At the DFT-PBEsol level, C₂HfN₂Nb₃ (space group Pmmm, #47) shows a density of states within about 0.2 eV of the Fermi level of 0.382 states/eV per atom, a shear modulus (Hill average) of 181.5 GPa, a Young's modulus (Hill average) of 452.7 GPa, a Poisson's ratio (Hill average) of 0.247, a longitudinal speed of sound in a polycrystal of 7.508 km/s and a transverse speed of sound in a polycrystal of 4.350 km/s.
At the DFT-HSE06 level, ordered Sr₀.₅Ca₀.₅As (space group P-6m2, #187) shows a theoretical band gap of 0.42 eV.
According to DFT-HSE06, ordered SrMgSi₀.₅Ge₀.₅ (space group Pmc2₁, #26) has a volume of 25.6 Å³/atom.
According to PBEsol+D3, ordered LiCdP₀.₅As₀.₅ (space group R3m, #160) (same cell size and shape as Li₂Cd₂PSb) has a theoretical band gap of 0.00 eV.
According to DFT-r2SCAN, ordered Sn₀.₅Ge₂.₅C (space group R3m, #160) (+1.5% (0001) biaxial strain) has a strain normal to the (0001) plane of -0.430 %.
According to PET-OMAD-S (machine-learned potential), In₂Sn (space group C2/m, #12) (remark: doubtful: it relaxed to a cell whose proportions differ from the given one's by over 8%) has a volume of 25.9 Å³/atom.
According to DFT-r2SCAN, CsSTeY (space group R3m, #160) has a formation energy of -1.89 eV/atom.
According to DFT-r2SCAN, N₃NbTiZr (space group P-3m1, #164) (remark: doubtful) has a resistivity from phonons at 300 K (in the basal plane) of 80.52 μΩ cm, a resistivity from phonons at 300 K (along c) of 169.4 μΩ cm, an electron-phonon coupling constant λ of 0.278 and an electrons' mean free path at 300 K of 7.164 nm.
At the MACE-MPA-0 (machine-learned potential) level, ordered ZnS₀.₅Se₀.₂₅Te₀.₂₅ (space group I-42m, #121) (remark: without LO-TO splitting) shows a highest zone-center phonon of 263 cm-1.
At the DFT-HSE06 level, BrCl₅Cs₂Ge (space group I4mm, #107) (uniaxially strained by +1.6% along [110], zero transverse strain) shows a theoretical band gap of 3.24 eV.
According to DFT-r2SCAN, NiSn₂ (space group Fm-3m, #225) has a resistivity at 300 K of 8.3 μΩ cm.
At the r²SCAN+rVV10 level, Mo₂O₈W (space group P-3m1, #164) shows a density of states within about 0.4 eV of the Fermi level of 0.269 states/eV per atom.
At the r²SCAN+rVV10 level, As₂Ge₂Te₅ (space group P-3m1, #164) (uniaxial strain ∥ [11-20]: -0.75%) shows a mean transverse strain of 0.216 %.
According to DFT-PBEsol, F₆KLaSr (space group P3, #143) has a formation energy of -3.80 eV/atom.
According to DFT-HSE06, monoclinic Cu2GeS3 (space group Cc) (+1% biaxial strain in the (010) plane) has a theoretical smallest direct gap of 1.287 eV, an energy relative to the unstrained cell of 1.651 meV/atom and a mean in-plane stress, positive in tension of 1.406 GPa. In experiments on unstrained Cu2GeS3 (Cc), the band gap is 1.65 eV (powder, 295 K, quantum-efficiency edge).
According to DFT-PBEsol, Ga₂SiTe (space group I-42d, #122) (uniaxially strained by +2% along [001], zero transverse strain) has a lowest optical phonon at the zone centre (negative if imaginary) of 59.50 cm⁻¹.
According to DFT-PBEsol, AlCo₂Pt (space group I-4m2, #119) has a volume of 12.3 Å³/atom.
At the DFT-PBEsol level, ordered In₀.₅Ga₀.₂₅Al₀.₂₅P (space group P3m1, #156) shows a theoretical smallest direct gap of 0.699 eV.
According to DFT-r2SCAN, CuIn₂Zr (space group P4/mmm, #123) (remark: without LO-TO splitting) has a highest zone-center phonon of 221 cm-1.
According to DFT-r2SCAN, LuNbSi (space group P4/nmm, #129) (same cell size and shape as YNbSi) has a lowest optical phonon at the zone centre (negative if imaginary) of 87.24 cm⁻¹.
At the DFT-HSE06 level, Sn2In2STe4 (space group P-3m1) (remark: doubtful: it includes the strain energy of another functional's geometry) shows a formation energy of -0.32 eV/atom.
According to TPSS, MoP (space group P-6m2) has a density of states within about 0.2 eV of the Fermi level of 0.392 states/eV per atom, a mean Fermi velocity of 6.201 10⁵ m/s, a Drude plasma energy (mean over directions) of 5.455 eV, a Drude plasma energy (in the basal plane) of 5.145 eV, a Drude plasma energy (along c) of 6.029 eV and a resistivity times mean free path, ρλ (mean over directions) of 11.31 10⁻¹⁶ Ω m².
At the PET-OMat-S (machine-learned potential) level, HfTiInAl (space group P4mm) shows a volume of 19.0 Å³/atom.
According to MS0, Cu2ZnSiTe4 (space group I-4) has a formation energy of -0.16 eV/atom.